According to DFT-r2SCAN, Rb3MnH5 in I4/mcm has a calculated minimum direct energy gap of 2.82 eV.
At the DFT-r2SCAN level, TiKrCl3 in P63/mmc shows a calculated minimum direct energy gap of 0.64 eV.
According to r2SCAN+rVV10, GdAlF6 in R-3 has a calculated minimum direct energy gap of 6.66 eV.
According to DFT-HSE06, BeSnF4 in P4/n has a calculated minimum direct energy gap of 5.73 eV.
According to DFT-HSE06, erniggliite (Tl2SnAs2S6) has a calculated minimum direct energy gap of 1.80 eV. Experimentally, it has a band gap of 1.68 eV (powder, diffuse reflectance).
According to r2SCAN+rVV10, strontium fluoride in P-62m has a calculated minimum direct energy gap of 7.68 eV.
At the DFT-HSE06 level, spinel MgV2O4 in Fd-3m shows a calculated minimum direct energy gap of 2.64 eV.
According to r2SCAN+U, MnCrGeO6 in Pnc2 has a calculated minimum direct energy gap of 0.51 eV.
According to r2SCAN+rVV10, α-sodium antimony disulfide has a calculated minimum direct energy gap of 1.09 eV. Experiment gives NaSbS2 (alloy, Fm-3m) a smallest direct gap of 2.0 eV (film, optical absorption).
At the DFT-HSE06 level, barium hexafluorohafnate in Cmme shows a calculated minimum direct energy gap of 9.55 eV.
According to DFT-r2SCAN, AgSO4 in P-1 has a calculated minimum direct energy gap of 0.65 eV.
According to DFT-HSE06, CuTe2I in C2221 has a calculated minimum direct energy gap of 1.82 eV. Experiment gives CuTe2I (P21/c) an optical gap of 1.2 eV (single crystal, 298 K, spectral reflectance).
According to LAK, Mg2ZnP2 in P3m1 has a calculated minimum direct energy gap of 2.31 eV.
According to DFT-r2SCAN, 2H-barium manganite in P63/mmc has a calculated minimum direct energy gap of 2.75 eV.
According to DFT-HSE06, CsLiF2 in C2/c has a calculated minimum direct energy gap of 8.76 eV.
According to r2SCANh, vanadium(III) oxyfluoride in Pna21 has a calculated minimum direct energy gap of 1.14 eV and a D_calc of 4.45 g/cm³. Measurements on VOF (rutile, P42/mnm) find a density of 4.46 g/cm³ (directly observed density).
According to DFT-HSE06, Th2ZrPt3Sn3 in Imm2 has a calculated minimum direct energy gap of 1.21 eV.
At the DFT-HSE06 level, Cs2Be3TeS3 in Cc shows a calculated minimum direct energy gap of 3.55 eV.
According to DFT-r2SCAN, TlCu2VO4 in P42/n has a calculated minimum direct energy gap of 1.99 eV.
According to DFT-HSE06, TlBa2PaO6 in P21/c has a calculated minimum direct energy gap of 4.14 eV.
According to DFT-HSE06, Tl2HSBr in P21/m has a calculated minimum direct energy gap of 2.37 eV.
At the DFT-PBE level, wurtzite zinc sulphide in P63mc shows a calculated minimum direct energy gap of 2.08 eV. Experimentally, it has a band gap of 3.91 eV (2H, 2 K, gap at Gamma).
At the DFT-HSE06 level, rorisite (calcium chloride fluoride) in P4/nmm shows a calculated minimum direct energy gap of 7.26 eV.
At the DFT-HSE06 level, CrOF in P42/mmc shows a calculated minimum direct energy gap of 4.57 eV.